Simulation summary

Q: What does r²SCAN give for La_Th (4-fold site) in thorium(IV) nitride (Th3N4) (space group R-3m) (1 out of 21)?
A: The computed maximum gap around the Fermi energy is 1.835 eV and the computed energy separation between the highest filled and lowest empty states is 0.000 eV.
As measured, undoped Th3N4 (R-3m) has a band gap of 1.7 eV.

Q: What does r²SCAN+D3(BJ)-ATM give for the (100) facet of CaPt2GaSi (space group P4/nmm) (4.1-Å-thick slab)?
A: The computed E_gap is 0.00 eV.